DFT results

I₅Nb in I4 was studied in r²SCAN+rVV10, where its volume per atom equals 41.5 Å³ per atom. Experimentally, I5Nb (P-1) has a volume of 37.95 Å³/atom (diffraction).
F₄MnOSr in P2₁ was studied in r²SCAN+U, where its density equals 4.31 g/cm^3 and its E_hull (compound itself excluded from the hull) equals 34 meV per atom.
Within r²SCAN, TiVB in P-62m is found to have a density of 5.23 g/cm^3, an E_hull (compound itself excluded from the hull) of 104 meV per atom, an E_coh of 5.72 eV per atom and a density of states at the Fermi level of 0.51 per eV per atom.
B₁₂MgS₆ in R3̄m (no spin) was studied in PBE, where its shear modulus equals 77 GPa and its Young's modulus of elasticity equals 190 GPa.
Within r²SCAN, CaYFeTe4 in Pmm2 is found to have a net magnetization of 0.00 Bohr magnetons per atom.
LiMg₂PS in P3m1 was studied in r²SCAN, where its net magnetization equals 0.00 Bohr magnetons per atom.
hexagonal GaP was studied in r²SCAN, where its volume per atom equals 20.3 Å³ per atom. As measured, GaP (F-43m) has a volume of 20.24 Å³/atom (diffraction).
Within r²SCAN, fluorite-type F₂Yb is found to have a net magnetization of 0.00 Bohr magnetons per atom.